[DFT (r2SCAN)] Ta2VAu2 (space group I4/mmm, no. 139): volume = 17 Å^3/atom
[r²SCAN+rVV10] K2TeBr4 (space group I4/mmm): volume = 34 Å^3/atom
[r²SCAN+rVV10] CrPHS (space group R3m): volume = 14 Å^3/atom
[DFT (r2SCAN)] Ca3SiO4Cl2 (space group P21/c, no. 14): volume = 16 Å^3/atom [measured: volume = 16.57 Å³/atom (298 K, diffraction)]
[DFT (r2SCAN)] Pd2SbTe2 (space group C2/m): volume = 23 Å^3/atom
[DFT (r2SCAN)] SrSn2 (space group R-3m, no. 166): volume = 35 Å^3/atom
[r²SCAN+rVV10] CsLi2BaCl5 (space group P4/mmm, no. 123): volume = 26 Å^3/atom
[DFT (r2SCAN)] Sc6Ni7Al16 (space group Fm-3m): volume = 15 Å^3/atom
[DFT (r2SCAN)] NiCu2Ga8 (space group C2/m, no. 12): volume = 16 Å^3/atom
[DFT (r2SCAN)] YNiGe (space group Imm2): volume = 18 Å^3/atom
[r²SCAN+rVV10] SrPt3Bi3 (space group P63/m, no. 176): volume = 25 Å^3/atom
[DFT (r2SCAN)] FrBi(SO4)2 (space group R-3, no. 148): volume = 18 Å^3/atom
[DFT (r2SCAN)] La3Mg3PtAu2 (space group P-62m): volume = 25 Å^3/atom
[DFT (r2SCAN)] MnCu3 (space group Pmmn, no. 59): volume = 12 Å^3/atom
[DFT (r2SCAN)] CaPt4In6 (space group P-6m2, no. 187): volume = 21 Å^3/atom
[DFT (r2SCAN)] AcCuAsH (space group P3m1, no. 156): volume = 18 Å^3/atom